Crystal & Space group & Case & Theory & Remark & Result & observed \\
\hline
Ga$_2$B$_2$N$_3$P & Pmm2, No. 25 & - & LDA & - & average volume per atom 13 Å^3/atom & - \\
BiSbSe$_3$ & R3m, No. 160 & - & r2SCAN+D4 & - & effective mass of electrons 0.15 m₀ & - \\
4H-CdI$_2$ & - & - & PBE+D3(BJ) & - & lowest Γ-point phonon frequency excluding acoustic modes (imaginary reported as negative) 16.35 cm^-1; average high-frequency dielectric constant 5.463; n$_∞$ (orientational average) 2.337; n$_e$ − n$_o$ -0.167 & CdI2 (phase not stated): electronic permittivity 4.3 (along c, infrared reflectivity), refractive index 2.7 (at 600 nm), size of the birefringence 0.2 (single crystal, at 650 nm, approximate, uniaxial negative) \\
AgTlI$_2$ & I4/mcm, No. 140 & - & LDA (VWN) & - & theoretical lowest direct band-gap energy E$_{dir}$ 1.194 eV & - \\
2H beta-GaSe & - & - & PBE+D3(BJ) & - & lowest Γ-point phonon frequency excluding acoustic modes (imaginary reported as negative) 20.61 cm^-1 & - \\
CdSnBr$_6$ & R3, No. 146 & - & LDA & - & average volume per atom 28 Å^3/atom & - \\
TiVO$_4$ & Cmmm, No. 65 & -1% uniaxial strain along [001] & PBEsol & - & net magnetization 0.2 μ_B/atom & - \\
ScAlN$_2$ & P3m1, No. 156 & at 3 GPa & GW (G0W0@PBE) & - & theoretical band-gap energy 4.0 eV & - \\
NiO & Fm-3m & +1.2% biaxial strain in the (001) plane & PBE & not the ground state; doubtful & average volume per atom 9 Å^3/atom & unstrained NiO (Fm-3m): volume 9.08 Å³/atom (diffraction) \\
GeSi$_2$N$_4$ & P2$_1$/m, No. 11 & +4.5% shear strain between [010] and [100] & GFN1-xTB (tight binding) & - & hole conductivity effective mass (directional harmonic mean) 2.074 m₀; E$_{strain}$ 4.365 meV per atom; shear stress τ 2.629 GPa & - \\
Mg$_3$Hg$_3$S$_5$Se & P3m1, No. 156 & - & r2SCAN & - & theoretical density 5.080 g cm⁻³; average distance from each atom to its closest neighbor 2.503 Å; length of lattice vector a 4.127 Å; lattice constant c 20.25 Å; average Hg-site bond length (4 nearest neighbors) 2.574 Å & - \\
3C-SiC & F$\bar{4}$3m, No. 216 & +1.5% biaxial strain in the (001) plane, other dimensions held & EDIP (force field) & - & E$_{strain}$ 7.732 meV per atom; mean in-plane stress (negative in compression) 7.795 GPa & - \\